Calculated properties

| compound | space group | functional | remark | elastic constant C33 [GPa] | elastic constant C44 [GPa] | elastic constant C66 [GPa] | experimental value |
|---|---|---|---|---|---|---|---|
| rutile NiF2 | P42/mnm | HSE06+D3 | D3 may have made this false | 226 | 45.6 | 104 | C33 = 220.8 GPa (300 K, ultrasonic pulse superposition), C44 = 46.5 GPa (300 K, ultrasonic pulse superposition), C66 = 99.4 GPa (300 K, ultrasonic pulse superposition) |
| Ni | Fm-3m | AM05 | - | 320 | 154 | 154 | C44 = 124 GPa (fcc, single crystal) |
| rock-salt PbTe | - | vdW-DF2 | - | 84.0 | 12.7 | 12.7 | C44 = 13.43 GPa (altaite, 298 K) |
| zinc-blende HgSe | F-43m | rev-vdW-DF2 | - | 54.0 | 18.9 | 18.9 | C44 = 22 GPa (single crystal, 298 K) |